Calculated properties

cubic VGaF₃ (Pm3̄m, cubic), +1% isotropic strain within the (001) plane by r2SCAN meta-GGA → highest spin magnetic moment among all atomic sites 2.374 Bohr magnetons, strain energy 1.617 meV/atom, ⟨σ_∥⟩ (tension positive) 1.816 GPa
rhombohedral FeBr₃ (R3̄, rhombohedral), at 2 GPa by LAK → highest spin magnetic moment among all atomic sites 3.921 Bohr magnetons [observed: FeBr3 (R-3) at ambient pressure: ordered moment 4.9 μB (single crystal, for Fe, 4.8 K, single-crystal neutron diffraction)]
triclinic NaFeClBr₃ (P1, triclinic), lattice parameters set to AgFeClBr₃ values by r2SCAN meta-GGA → highest spin magnetic moment among all atomic sites 3.816 Bohr magnetons
rhombohedral Eu₆Ir₂N₆O (R3̄, rhombohedral) by PBE+U → highest spin magnetic moment among all atomic sites 6.680 Bohr magnetons
ZrMnO4 (P21/c) by AK13 → highest spin magnetic moment among all atomic sites 2.921 Bohr magnetons
monoclinic Na₂ScCrSe₄ (P2/m, monoclinic), parallel spins by HSE06 hybrid DFT → highest spin magnetic moment among all atomic sites 3.134 Bohr magnetons
FePd3B4 (Pmm2), spins up-up-down by DFT (PBEsol) → highest spin magnetic moment among all atomic sites 1.280 Bohr magnetons, electronic density of states near the Fermi level (within about 0.4 eV) 0.390 states/eV per atom, spin polarisation near the Fermi level -7.79 %
rhombohedral InFeB₂O₆ (R3̄, rhombohedral), parallel spins by HSE06 hybrid DFT → highest spin magnetic moment among all atomic sites 4.286 Bohr magnetons
tetragonal SnMn₄Se₂Te₃ (I4̄m2, tetragonal) by r2SCAN meta-GGA → highest spin magnetic moment among all atomic sites 4.483 Bohr magnetons
hexagonal RbVBr₃ (P6₃/mmc, hexagonal), [11̄00] axis strained uniaxially by -0.75% by DFT-LDA → highest spin magnetic moment among all atomic sites 3.104 Bohr magnetons [observed: unstrained RbVBr3 (P63/mmc): ordered moment 1.53 μB (for V, neutron diffraction)]
rhombohedral La₂NiTiO₆ (R3̄, rhombohedral) by r2SCAN+rVV10 (remark: not the ground state) → highest spin magnetic moment among all atomic sites 1.663 Bohr magnetons [observed: La2NiTiO6 (P21/c): ordered moment 2.05 μB (for Ni, 1.5 K, neutron powder diffraction)]
monoclinic FeHgO (C2/m, monoclinic), AFM, alternating (010) planes by r2SCAN-L → highest spin magnetic moment among all atomic sites 2.893 Bohr magnetons